## LiSi2N3 in P3_1, no. 144
r2SCAN meta-GGA results
computed minimum vertical gap between the valence and conduction bands: 5.72 eV

## Cu3NbSe4(110) [P-43m] deposited on PbZrO3(100) [Pbam]
r2SCAN+rVV10 results
work of separation: 0.779 J m-2
shortest interatomic distance across the interface: 2.02 Å
interface dipole potential step ΔV: 1.25 eV

## CaMg2N2 in P-3m1, no. 164
GW (G₀W₀@r2SCAN) results
computed E_gap: 3.77 eV
expt.: band gap 3.25 eV (powder, optical reflectance)

## RuO2(100) [P4_2/mnm] deposited on NiSi(001) [Pnma], lattice match 4
r2SCAN+rVV10 results
work of separation: 3.07 J m-2
shortest interatomic distance across the interface: 1.65 Å
contact potential difference (CPD): 1.25 eV

## RbLuSe2(0001) [R-3m]/Ba2HfS4(001) [I4/mmm] heterojunction
r2SCAN+rVV10 with HSE06 band edges results
valence band lineup (RbLuSe2 measured from Ba2HfS4): 1.81 eV
conduction band lineup (RbLuSe2 measured from Ba2HfS4): 2.84 eV

## V(110) on ZrO2(210) (polar orthorhombic hafnia structure)
r2SCAN+rVV10 results
interfacial separation: 1.32 Å

## Bi2Ru2O7(111) [Fd-3m] deposited on TiSi2(001) [Fddd]
r2SCAN+rVV10 results
work of separation: 2.80 J m-2
shortest interatomic distance across the interface: 1.70 Å
contact potential difference (CPD): 1.58 eV

## P63mc GaN(10-10) on P63mc BeO(0001)A
r2SCAN+rVV10 with HSE06 band edges results
valence band lineup (GaN measured from BeO): 1.93 eV
conduction band lineup (GaN measured from BeO): -4.47 eV